DFT results

- (100)-oriented Tl8S3I2 surface in C2/m: r2SCAN+rVV10 specific surface energy 0.21 J m⁻²
- Ni2In-type MnPtGa: r2SCAN E_f -0.66 eV atom⁻¹
- CaFeF5 in P21/c: r2SCAN+U G 29 GPa, E 74 GPa
- Ti5Sn3O in P63/mcm: r2SCAN incompressibility 129 GPa
- Ba3Si4P6 in P21/m: r2SCAN volume per atom 24.4 Å³ per atom [measured: volume 23.99 Å³/atom (diffraction)]
- Bi2SbTe3 in P-3m1: r2SCAN+rVV10 volume per atom 34.3 Å³ per atom
- Ba2SrY2Cu2PtO10 in C2/m: r2SCAN+U G 54 GPa, E 140 GPa
- ordered Hg0.2Cd0.8S in I-4: r2SCAN+rVV10 crystallographic density Dx 5.35 g/cm³, decomposition energy (negative if stable) 12 meV atom⁻¹, atomization energy per atom 2.81 eV atom⁻¹ [measured: Hg0.2Cd0.8S (phase not stated): density 5.492 g/cm³ (orthorhombic, X-ray density from lattice parameters)]
- Tb11Rh4Cd9 in Cmmm: r2SCAN volume per atom 23.8 Å³ per atom
- Cd2ZnTe2Se in Cmc21: r2SCAN+rVV10 incompressibility 49 GPa
- Bi2In2Te5 in P-3m1: the RPA on formation and cohesion (on r2SCAN's orbitals) RPA atomization energy per atom 2.57 eV atom⁻¹
- FeTh2N3 in Immm: r2SCAN incompressibility 174 GPa
- LiAlO2 in P41212: the RPA on formation and cohesion (on r2SCAN's orbitals) RPA atomization energy per atom 5.42 eV atom⁻¹, ACFDT-RPA formation energy -3.03 eV atom⁻¹ [measured: formation enthalpy -1190 kJ/mol (298 K, Kubaschewski's thermochemical tables)]
- Ba2MgTe3 in Pnma: HSE06 computed direct gap Eg^dir 2.29 eV
- Sr3Ni4Zn4 in I-43m: linear response in LDA highest Stoner factor 0.57
- ordered AlAs0.875P0.125 in F-43m: HSE06 E_f -0.63 eV atom⁻¹